First-principles data

Q: What does SevenNet-0 (machine-learned potential) give for face-centered cubic Rh?
A: The longitudinal wave velocity of the polycrystalline aggregate is 5.298 km s⁻¹, the transverse wave speed c$_T$ in a polycrystalline solid is 2.287 km s⁻¹ and the elastic Debye temperature θ$_D$ is 317.3 K.
Experiment gives Rh (Fm-3m) a longitudinal speed of sound of 6.194 km/s (298 K), a transverse speed of sound of 3.64 km/s (polycrystal) and a Debye temperature of 480 K (0 K).

Task: estimate the MACE-MPA-0 (machine-learned potential) result for B2 CoFe.
Answer: longitudinal wave velocity of the polycrystalline aggregate 6.648 km s⁻¹, transverse wave speed c$_T$ in a polycrystalline solid 3.697 km s⁻¹ and elastic Debye temperature θ$_D$ 540.6 K

Q: What does MACE-MPA-0 (machine-learned potential) give for LiTaRu$_2$ (space group Fm-3m) (in the LiWRu$_2$ lattice)?
A: The longitudinal wave velocity of the polycrystalline aggregate is 5.347 km s⁻¹, the transverse wave speed c$_T$ in a polycrystalline solid is 2.739 km s⁻¹ and the elastic Debye temperature θ$_D$ is 380.9 K.

Task: estimate the PET-OMat-S (machine-learned potential) result for ordered Ga$_{0.25}$Sc$_{0.75}$N (space group P-43m).
Answer: longitudinal wave velocity of the polycrystalline aggregate 7.377 km s⁻¹, transverse wave speed c$_T$ in a polycrystalline solid 3.611 km s⁻¹ and elastic Debye temperature θ$_D$ 501.8 K

Task: estimate the PET-OMat-S (machine-learned potential) result for La$_3$MnBr$_3$ (space group Pm-3m) (remark: not the ground state).
Answer: longitudinal wave velocity of the polycrystalline aggregate 3.575 km s⁻¹, transverse wave speed c$_T$ in a polycrystalline solid 1.954 km s⁻¹ and elastic Debye temperature θ$_D$ 204.6 K

Task: estimate the SevenNet-l3i5 (machine-learned potential) result for fcc Cu.
Answer: longitudinal wave velocity of the polycrystalline aggregate 4.833 km s⁻¹, transverse wave speed c$_T$ in a polycrystalline solid 2.121 km s⁻¹ and elastic Debye temperature θ$_D$ 313.2 K
Experimentally, it has a longitudinal speed of sound of 4759 m/s (annealed), a transverse speed of sound of 2325 m/s (298 K, annealed) and a Debye temperature of 315 K (fcc, mean value).

Task: estimate the PET-OMat-S (machine-learned potential) result for face-centered cubic Au.
Answer: longitudinal wave velocity of the polycrystalline aggregate 2.717 km s⁻¹, transverse wave speed c$_T$ in a polycrystalline solid 0.358 km s⁻¹ and elastic Debye temperature θ$_D$ 46.58 K
In the lab, it shows a longitudinal speed of sound of 3240 m/s (293 K, hard-drawn), a transverse speed of sound of 1.19 km/s (polycrystal) and a Debye temperature of 165 K (low-temperature value).

Task: estimate the MACE-MPA-0 (machine-learned potential) result for GeSiO$_3$ (space group Pm-3m).
Answer: longitudinal wave velocity of the polycrystalline aggregate 8.774 km s⁻¹, transverse wave speed c$_T$ in a polycrystalline solid 4.700 km s⁻¹ and elastic Debye temperature θ$_D$ 737.3 K

Task: estimate the PBEsol result for PdFe (space group P4/mmm) (in the NiFe lattice).
Answer: longitudinal wave velocity of the polycrystalline aggregate 7.537 km s⁻¹, transverse wave speed c$_T$ in a polycrystalline solid 3.757 km s⁻¹ and elastic Debye temperature θ$_D$ 568.6 K

Task: estimate the SevenNet-l3i5 (machine-learned potential) result for Zr$_3$NbN$_4$ (space group Pm-3m).
Answer: longitudinal wave velocity of the polycrystalline aggregate 7.419 km s⁻¹, transverse wave speed c$_T$ in a polycrystalline solid 3.938 km s⁻¹ and elastic Debye temperature θ$_D$ 573.0 K

Task: estimate the SevenNet-l3i5 (machine-learned potential) result for cubic BaTiO$_3$.
Answer: longitudinal wave velocity of the polycrystalline aggregate 7.053 km s⁻¹, transverse wave speed c$_T$ in a polycrystalline solid 4.088 km s⁻¹ and elastic Debye temperature θ$_D$ 572.5 K
In experiments on BaTiO3 (P4mm), the longitudinal speed of sound is 5.47 km/s (ceramic, poled, along poling axis) and the transverse speed of sound is 3.16 km/s (ceramic, poled, 90° cut to poling axis).

Q: What does EAM (force field) give for alpha-Fe?
A: The longitudinal wave velocity of the polycrystalline aggregate is 5.892 km s⁻¹, the transverse wave speed c$_T$ in a polycrystalline solid is 3.194 km s⁻¹ and the elastic Debye temperature θ$_D$ is 466.5 K.
As measured, it has a longitudinal speed of sound of 5920 m/s (acoustic wave velocities), a transverse speed of sound of 3.23 km/s (polycrystal, 293 K) and a Debye temperature of 467 K (bulk Fe, approximate value).

Task: estimate the PBEsol result for C (space group Ia-3).
Answer: longitudinal wave velocity of the polycrystalline aggregate 17.59 km s⁻¹, transverse wave speed c$_T$ in a polycrystalline solid 12.14 km s⁻¹ and elastic Debye temperature θ$_D$ 2226 K
When C (diamond, 3-layer polytype, Fd-3m) is measured, the Debye temperature is 1860 K (calorimetric, fitted where Cm = half of 3R). When C (diamond, Fd-3m) is measured, the longitudinal speed of sound is 18000 m/s, or 18 km/s and the transverse speed of sound is 12300 m/s.

Q: What does PET-MAD-S 1.6 (machine-learned potential) give for cubic BaF$_2$?
A: The longitudinal wave velocity of the polycrystalline aggregate is 4.488 km s⁻¹, the transverse wave speed c$_T$ in a polycrystalline solid is 2.404 km s⁻¹ and the elastic Debye temperature θ$_D$ is 295.6 K.
As measured, BaF2 (Fm-3m) has a longitudinal speed of sound of 4.342 km/s (fluorite, 298 K, Hill average, pulse superposition), a transverse speed of sound of 2.28 km/s (fluorite, polycrystal) and a Debye temperature of 282 K (from elastic constants, ultrasonic elastic constants at low temperature).

Task: estimate the PET-OMat-S (machine-learned potential) result for MgAg$_2$ (space group Fd-3m).
Answer: longitudinal wave velocity of the polycrystalline aggregate 3.639 km s⁻¹, transverse wave speed c$_T$ in a polycrystalline solid 1.617 km s⁻¹ and elastic Debye temperature θ$_D$ 200.5 K

Task: estimate the SevenNet-0 (machine-learned potential) result for rock-salt GaN (space group Fm-3m).
Answer: longitudinal wave velocity of the polycrystalline aggregate 7.266 km s⁻¹, transverse wave speed c$_T$ in a polycrystalline solid 3.720 km s⁻¹ and elastic Debye temperature θ$_D$ 580.1 K
When GaN (P63mc) is measured, the transverse speed of sound is 4.444 km/s (single crystal, average of measured single-crystal elastic constants) and the Debye temperature is 653 K (single crystal, from elastic constants, average of measured single-crystal elastic constants). When GaN (wurtzite, P63mc) is measured, the longitudinal speed of sound is 8 km/s.

Task: estimate the PET-MAD-S 1.6+D3(BJ) (machine-learned potential) result for pyrite-type SnO$_2$.
Answer: longitudinal wave velocity of the polycrystalline aggregate 7.144 km s⁻¹, transverse wave speed c$_T$ in a polycrystalline solid 3.950 km s⁻¹ and elastic Debye temperature θ$_D$ 589.8 K
In the lab, SnO2 (P42/mnm) shows a longitudinal speed of sound of 6.91 km/s (polycrystal, ultrasonic). In the lab, SnO2 (rutile, P42/mnm) shows a transverse speed of sound of 3.818 km/s (298 K, Hill average from single-crystal constants, ultrasonic pulse) and a Debye temperature of 563 K.

Task: estimate the Stillinger-Weber (force field) result for Zn4Te3Se (space group P-43m).
Answer: longitudinal wave velocity of the polycrystalline aggregate 4.202 km s⁻¹, transverse wave speed c$_T$ in a polycrystalline solid 2.147 km s⁻¹ and elastic Debye temperature θ$_D$ 239.1 K

Task: estimate the PBEsol result for GeSi$_{11}$ (space group Pmm2).
Answer: longitudinal wave velocity of the polycrystalline aggregate 8.150 km s⁻¹, transverse wave speed c$_T$ in a polycrystalline solid 4.825 km s⁻¹ and elastic Debye temperature θ$_D$ 582.9 K

Task: estimate the PBE+D3(BJ) result for ZnSe (space group Fm-3m).
Answer: longitudinal wave velocity of the polycrystalline aggregate 4.531 km s⁻¹, transverse wave speed c$_T$ in a polycrystalline solid 2.467 km s⁻¹ and elastic Debye temperature θ$_D$ 309.7 K
In experiments on ZnSe (F-43m), the longitudinal speed of sound is 4.37 km/s, the transverse speed of sound is 2.46 km/s and the Debye temperature is 271 K (calorimetric, extrapolated to 0 K).

Q: What does PBEsol give for CsScF4 (space group I-4m2, tetragonal) (on the lattice of CsGaF4) (remark: doubtful)?
A: The longitudinal wave velocity of the polycrystalline aggregate is 3.208 km s⁻¹, the transverse wave speed c$_T$ in a polycrystalline solid is 1.624 km s⁻¹ and the elastic Debye temperature θ$_D$ is 200.8 K.

Task: estimate the PET-MAD-S 1.6+D3(BJ) (machine-learned potential) result for PbGeSi4N8 (space group F-43m).
Answer: longitudinal wave velocity of the polycrystalline aggregate 8.523 km s⁻¹, transverse wave speed c$_T$ in a polycrystalline solid 4.972 km s⁻¹ and elastic Debye temperature θ$_D$ 777.2 K

Q: What does MACE-MPA-0 (machine-learned potential) give for cubic perovskite PbGeO$_3$?
A: The longitudinal wave velocity of the polycrystalline aggregate is 5.636 km s⁻¹, the transverse wave speed c$_T$ in a polycrystalline solid is 3.102 km s⁻¹ and the elastic Debye temperature θ$_D$ is 449.9 K.

Task: estimate the EAM (force field) result for Cu3Au-type PtCu$_3$ (in the PtNi$_3$ lattice).
Answer: longitudinal wave velocity of the polycrystalline aggregate 4.537 km s⁻¹, transverse wave speed c$_T$ in a polycrystalline solid 2.152 km s⁻¹ and elastic Debye temperature θ$_D$ 319.8 K

Task: estimate the PET-OMat-S (machine-learned potential) result for FeSi-type RuSi.
Answer: longitudinal wave velocity of the polycrystalline aggregate 6.167 km s⁻¹, transverse wave speed c$_T$ in a polycrystalline solid 3.276 km s⁻¹ and elastic Debye temperature θ$_D$ 460.5 K

Q: What does MACE-MPA-0 (machine-learned potential) give for AuLiGa (space group F-43m) (in the AuZnGa lattice)?
A: The longitudinal wave velocity of the polycrystalline aggregate is 2.628 km s⁻¹, the transverse wave speed c$_T$ in a polycrystalline solid is 0.759 km s⁻¹ and the elastic Debye temperature θ$_D$ is 96.04 K.

Q: What does PBEsol give for GaBi (space group F-43m) (in the GaSb lattice)?
A: The longitudinal wave velocity of the polycrystalline aggregate is 3.439 km s⁻¹, the transverse wave speed c$_T$ in a polycrystalline solid is 1.644 km s⁻¹ and the elastic Debye temperature θ$_D$ is 180.1 K.

Task: estimate the MACE-MPA-0 (machine-learned potential) result for Ag2LiScF6 (space group Fm-3m) (at 6 GPa).
Answer: longitudinal wave velocity of the polycrystalline aggregate 4.972 km s⁻¹, transverse wave speed c$_T$ in a polycrystalline solid 2.487 km s⁻¹ and elastic Debye temperature θ$_D$ 361.5 K

Q: What does PET-OMat-S (machine-learned potential) give for cubic perovskite CsCaF$_3$?
A: The longitudinal wave velocity of the polycrystalline aggregate is 4.575 km s⁻¹, the transverse wave speed c$_T$ in a polycrystalline solid is 2.611 km s⁻¹ and the elastic Debye temperature θ$_D$ is 322.4 K.

Q: What does MACE-MPA-0 (machine-learned potential) give for L12 Pt$_3$Al (in the Pt$_3$Ga lattice)?
A: The longitudinal wave velocity of the polycrystalline aggregate is 4.391 km s⁻¹, the transverse wave speed c$_T$ in a polycrystalline solid is 2.196 km s⁻¹ and the elastic Debye temperature θ$_D$ is 295.2 K.

Task: estimate the PBE+D3(BJ) result for wurtzite AlN (space group P63mc).
Answer: longitudinal wave velocity of the polycrystalline aggregate 10.50 km s⁻¹, transverse wave speed c$_T$ in a polycrystalline solid 6.144 km s⁻¹ and elastic Debye temperature θ$_D$ 929.6 K
Measurements on AlN (P63mc) find a longitudinal speed of sound of 10127 m/s (wurtzite), a transverse speed of sound of 6280 m/s (ceramic) and a Debye temperature of 950 K (wurtzite, 0 K, calorimetric).

Q: What does MACE-MPA-0 (machine-learned potential) give for GdAuSn (space group F-43m)?
A: The longitudinal wave velocity of the polycrystalline aggregate is 3.670 km s⁻¹, the transverse wave speed c$_T$ in a polycrystalline solid is 1.902 km s⁻¹ and the elastic Debye temperature θ$_D$ is 213.8 K.